First-principles data

Mg2HfO4 in Fd-3m, at 8 GPa by r2SCAN → lowest zone-center optical phonon frequency (negative if imaginary) 131.9 1/cm, average κL at 300 K 23.05 W/m·K, average lattice thermal conductivity of the isotopically pure crystal at 300 K 23.50 W/m·K
monoclinic VNbTaN3 in Cm by HSE06 (remark: doubtful: it includes the strain energy of another functional's geometry) → formation energy -1.26 eV per atom
Ag2NiCu in P4/mmm by PBEsol → directionally averaged resistivity–mean free path product 8.477 10⁻¹⁶ Ω m², in-plane ρ0 × λ (⊥ c) 8.030 10⁻¹⁶ Ω m², ρ0λ along c 9.541 10⁻¹⁶ Ω m², VRH Poisson's ratio 0.364, vL (polycrystal) 4.537 km s⁻¹, S-wave velocity of the polycrystalline material 2.097 km s⁻¹
rhombohedral AuBaH3 in R3m by LDA (remark: without LO-TO splitting) → maximum zone-center phonon frequency (no LO-TO splitting) 1635 1/cm
tetragonal AlPdCaSi2 in I-4m2, +1.2% (100) biaxial strain by SevenNet-l3i5 (machine-learned potential) (remark: without LO-TO splitting) → maximum zone-center phonon frequency (no LO-TO splitting) 398 1/cm
TiAl3-type InPd3 in I4/mmm, uniaxial strain ε = +1.5% along [110] by HSE06 → density of states within about 0.2 eV of the Fermi energy 0.267 states/eV per atom, mean Fermi velocity ⟨vF⟩ 9.467 10⁵ m/s, elastic strain energy 1.017 meV per atom, σ (uniaxial, tension positive) 1.285 GPa
rhombohedral Al5As4Sb in R3m by MGGAC → me* 0.34 m₀
orthorhombic Ni2Nb2SiGe in Imma by HSE06 → volume 13.7 Å³/atom
CaGa2SiPN3 in Cm by r2SCAN → volume 13.8 Å³/atom
trigonal Zn2SeTe in P3m1, pressure: 0.5 GPa by Stillinger-Weber (force field) → volume 25.4 Å³/atom
tetragonal ZrHf3CN3 in I4mm by PBEsol → lowest zone-center optical phonon frequency (negative if imaginary) 114.6 1/cm, ab-plane electron-phonon resistivity at 300 K 10.69 μΩ·cm, c-axis ρe-ph at 300 K 20.17 μΩ·cm, electron-phonon coupling strength λ 0.539, electronic mean free path ℓ at 300 K 8.006 nm
monoclinic NbTaSr2O7 in Cm, -4.5% (001) biaxial strain by HSE06 → calculated direct band gap 5.945 eV
KLaSn2O6 in Imm2 by PBEsol → volume 13.3 Å³/atom
2H-MoTe2 in P63/mmc, uniaxial strain ε = +0.5% along [11-20] by rev-vdW-DF2 → calculated band gap 0.64 eV; vs lab value: unstrained MoTe2 (2H, P63/mmc): band gap = 0.88 eV (300 K, infrared measurement at ambient conditions)
monoclinic AlGa3AsP3 in Pm by PBEsol (remark: without LO-TO splitting) → maximum zone-center phonon frequency (no LO-TO splitting) 432 1/cm
rhombohedral AuK2Cs3Sb2 in R-3m by r2SCAN+D4 → me* 0.24 m₀
monoclinic AgBO2 in C2/m by TASK → orientationally averaged effective hole mass (harmonic average) 2.123 m₀
orthorhombic Nb6TiZr2 in Fmmm, pressure: 9 GPa by PBEsol → density of states within about 0.2 eV of the Fermi energy 1.552 states/eV per atom
tetragonal SnSiO4 in I-4, +3% (001) biaxial strain by HSE06 → calculated direct band gap 5.363 eV, elastic strain energy 2.411 meV per atom, mean in-plane stress σ∥ (positive = tensile) 0.924 GPa
monoclinic PtSr4 in P2/m by rev-vdW-DF2 → density of states within about 0.2 eV of the Fermi energy 0.611 states/eV per atom
Ti4Si2CN in P-3m1 by PET-OMat-S (machine-learned potential) (remark: without LO-TO splitting) → maximum zone-center phonon frequency (no LO-TO splitting) 639 1/cm
tetragonal NiNb2 in I4/mcm, +1.6% (100) biaxial strain by HSE06 (remark: without LO-TO splitting) → maximum zone-center phonon frequency (no LO-TO splitting) 315 1/cm
orthorhombic BiCuNa2 in Cmcm by HSE06 → lowest zone-center optical phonon frequency (negative if imaginary) 56.64 1/cm
Ba2LuFeO6 in Fm-3m by HSE06 (remark: not the ground state) → volume 13.4 Å³/atom
tetragonal Au4HfSc in P4/mmm by PBEsol → volume 17.9 Å³/atom
ScMgAl in Imma by HSE06 → ΘD (elastic) 514.4 K
wurtzite-stannite ZnCu2SiSe4 by PBEsol → max. Γ phonon freq. (computed cell) 407.4 1/cm
orthorhombic Zn3CuRh2 in Cmmm by revTPSS → calculated band gap 0.00 eV
rhombohedral CuAuSr2 in R3m by MACE-MPA-0 (machine-learned potential) → modulus of rigidity (Hill average) 10.09 GPa, isotropic Young's modulus in the Voigt–Reuss–Hill (VRH) scheme 26.09 GPa, elastic modulus C11 45.26 GPa, elastic modulus C12 22.39 GPa, elastic modulus C13 8.26 GPa, elastic modulus C33 29.69 GPa
tetragonal NiPdSi in P42/mmc by r2SCAN → density of states within about 0.2 eV of the Fermi energy 0.415 states/eV per atom, Drude plasma energy ħω_p averaged over directions 6.362 eV, unscreened plasma energy in the basal plane 5.524 eV, Drude plasma frequency for light polarized along c 7.772 eV, directionally averaged resistivity–mean free path product 10.46 10⁻¹⁶ Ω m², in-plane ρ0 × λ (⊥ c) 14.73 10⁻¹⁶ Ω m²
tetragonal Ag3ScCa2 in P4/mmm by WC → volume 22.4 Å³/atom
rhombohedral AgPt2B in R3m by HISS → density of states within about 0.2 eV of the Fermi energy 0.178 states/eV per atom, mean Fermi velocity ⟨vF⟩ 8.701 10⁵ m/s